We ran r²SCAN on NiZnAs [#129] and found that its computed band gap is 0.00 eV.
We ran r²SCAN on MgErCu2 [Fm-3m] (remark: not the ground state) and found that its computed band gap is 0.00 eV.
We ran HSE on AgAlSnO4 [I-4] and found that its computed band gap is 1.02 eV.
We ran HSE06+D3 on C4H20Cl6Ir2O6 [P-1] (+3% uniaxial strain along [100], other dimensions held) and found that its computed band gap is 3.75 eV.
When Li3SeH [Pm-3m] is calculated with HSE, the computed band gap is 4.51 eV.
When Mg$_{2}$ZnS$_{2}$Se [#36] is calculated with r2SCANh, the computed band gap is 3.99 eV.
When tetrafluorogermane [#217] (P = 1 GPa) is calculated with DD-r2SCANH, the computed band gap is 12.41 eV.
We ran GGA-PBEsol on Pb$_{2}$Sn$_{2}$SSe$_{3}$ [#99] and found that its computed band gap is 0.00 eV.
When CdHg3Mg4S2Se6 [Cm] (-2% uniaxial strain along [010]) is calculated with GW (G0W0 from r2SCAN), the computed band gap is 1.10 eV.
We ran AM05 on TiRu6Si5 [Cmmm] and found that its computed band gap is 0.00 eV.
We ran GGA-PBEsol on scheelite-type calcium molybdenum oxide [#88] ((001)-plane biaxial strain: -1%) and found that its computed band gap is 3.35 eV. In experiments on unstrained CaMoO4 (tetragonal scheelite, I41/a), the band gap is 4.5 eV (single crystal, optical absorption).
When Ge$_{4}$SeTe$_{3}$ [#6] is calculated with HSE, the computed band gap is 0.63 eV.